DFT results

- orthorhombic BiSc4Se3 (Fmmm): HSEsol electronic DOS in a window of about ±0.4 eV centered on the Fermi energy 0.447 states/eV per atom
- chalcopyrite GaAgSe2, +2.25% [001]/[110] shear strain: r²SCAN50 calculated band-gap energy 3.87 eV; vs observed: unstrained GaAgSe2 (chalcopyrite, I-42d): band gap 1.8 eV (298 K, direct)
- tetragonal CoFe6Si7 (P4/mmm): GGA-PBEsol mass per unit volume 6.853 g/cc, average nearest-neighbor distance 2.366 Å, a-axis length 2.731 Å, c-axis length 19.18 Å, ⟨d⟩ from the Fe site to its 8 NNs 2.367 Å
- monoclinic PdS5 (C2/m): GGA-PBEsol Hill shear modulus 20.72 GPa, Hill-averaged Young's modulus 51.58 GPa, isotropic Poisson ratio (VRH) 0.245, polycrystalline P-wave velocity 3.972 km/s, speed of sound (shear waves, polycrystal) 2.310 km/s
- rhombohedral NiV2TiSi2 (R-3m), -4.5% (0001) biaxial strain: GGA-PBEsol volume per atom 14.7 Å3/atom
- CrFeNi6 (P4/mmm): r²SCAN electronic DOS in a window of about ±0.2 eV centered on the Fermi energy 0.984 states/eV per atom, DOS spin polarization near E_F 12.75 %, largest atomic spin magnetic moment 3.169 Bohr magnetons
- Ta2CoAl3 (P63/mmc): MACE-MPA-0 (machine-learned potential) (remark: without LO-TO splitting) highest phonon wavenumber at q = 0 (without LO–TO splitting) 466 cm^-1
- orthorhombic In4PAs3 (Amm2): rSCAN calculated band-gap energy 0.24 eV
- CdZn4S3Se2 (I-4m2): GGA-PBEsol compression modulus 70 GPa
- orthorhombic SbNS2Cl6 (Immm): rev-vdW-DF2 average electron effective mass 0.52 m₀
- orthorhombic GaInP2 (Pmm2): GGA-PBEsol volume per atom 18.4 Å3/atom
- monoclinic C22F14 (C2/m), under an applied pressure of 2 GPa: HSE06+D3 calculated band-gap energy 3.01 eV; vs observed: C22F14 (P21/c): optical gap 1.78 eV (film, spectroscopic ellipsometry)
- X2 phase Y2SiO5, +1% (010) biaxial strain: HSE calculated E_g (direct) 6.458 eV; vs observed: unstrained Y2SiO5 (C2/c): optical gap 6.69 eV (8 K)
- V2Nb2S5Se3 (Pm), no spin: rev-vdW-DF2 volume per atom 19.0 Å3/atom
- Cd2SnPbP3Bi (P1): GGA-PBEsol calculated band-gap energy 0.00 eV
- cubic GaPd2Mn (Fm-3m): r²SCAN mass per unit volume 9.568 g/cc, average nearest-neighbor distance 2.669 Å, a-axis length 6.165 Å, ⟨d⟩ from the Pd site to its 8 NNs 2.669 Å; vs observed: a = 6.164 Å (130 K, powder X-ray diffraction)
- orthorhombic LaKAs (Imm2), under an applied pressure of 4 GPa: r²SCAN volume per atom 28.6 Å3/atom
- monoclinic In2YbO4 (C2/m): GGA-PBEsol volume per atom 14.4 Å3/atom
- TiTa7 (P4/mmm), on the lattice of TiW7: PBEsol+DMFT highest long-lived on-site d-electron moment in the paramagnetic (PM) phase 0.224 Bohr magnetons, maximum instantaneous local moment of a d shell 1.623 Bohr magnetons, quasiparticle mass enhancement factor m*/m_b 1.040
- orthorhombic Ir5Ni (Cmmm), +2% (001) biaxial strain, out-of-plane dimension fixed: r²SCAN average nearest-neighbor distance 2.692 Å, minimum first-shell distance around Ir 2.684 Å, first-shell Ir bond distance (max.) 2.804 Å
- monoclinic Ru2LiNaS6 (C2): HSE calculated band-gap energy 1.27 eV
- hexagonal MgHf4N2S (P-6m2): MS0 volume per atom 15.5 Å3/atom
- tetragonal In2CdGeP4 (I-42m): GGA-PBEsol average electron effective mass 0.06 m₀
- cubic Zn4AuHf (F-43m): SG4 calculated band-gap energy 0.00 eV
- rhombohedral OsSrF6 (R-3): r²SCAN-L calculated band-gap energy 0.34 eV
- orthorhombic Ti2Br5I (Amm2): r²SCAN+D3(BJ) volume per atom 29.7 Å3/atom
- FeSb2O6 (P-31m), P-31m order with 67% unlike pairs: rMGGAC magnetization M 0.45 μB/atom
- cubic Cu6LuN8 (Fm-3m): GGA-PBEsol electronic DOS in a window of about ±0.4 eV centered on the Fermi energy 0.532 states/eV per atom, DOS spin polarization near E_F 4.13 %, Hill shear modulus 22.53 GPa, Hill-averaged Young's modulus 64.35 GPa, C11 167.5 GPa, C12 140.2 GPa
- cubic MoC (F-43m): HSE electronic DOS in a window of about ±0.2 eV centered on the Fermi energy 0.427 states/eV per atom, Fermi-surface average of v_F 5.182 10⁵ m/s, ΔE relative to the WC-type structure 713.3 meV atom⁻¹
- orthorhombic TcUC2 (Pnma), +1.5% [001]/[100] shear strain: r²SCAN electronic DOS in a window of about ±0.4 eV centered on the Fermi energy 1.198 states/eV per atom, strain energy E_s 0.927 meV atom⁻¹, shear stress τ 1.705 GPa
- tetragonal MnCsOSe (P4/nmm): r²SCAN (remark: not the ground state) formation enthalpy -0.73 eV atom⁻¹
- hexagonal NiMn5 (P63/mmc): BLYP magnetization M 0.72 μB/atom